Computed values

Task: estimate the PBEsol result for the (101) Zr4GaSi surface (space group P4/mcc) (film 8.3 angstroms in thickness).
Answer: surface energy 2.03 J/m2

Q: What does WC give for Sc3GeS2 (space group P-3m1)?
A: The calculated band gap is 0.00 eV.

Q: What does HSE06 give for a magnesium dopant on a cadmium site (Mg_Cd) in orthorhombic CdP2 (site fraction 1/8)?
A: The calculated widest gap near the Fermi level is 2.084 eV and the calculated gap between filled and empty levels is 2.084 eV.
Experimentally, undoped CdP2 (P43212) has a band gap of 2.02 eV (single crystal, 293 K).

Task: estimate the MACE-MPA-0 (machine-learned potential) result for the (100) V3Mo surface (space group Immm) (film 9.0 angstroms in thickness).
Answer: surface energy 2.95 J/m2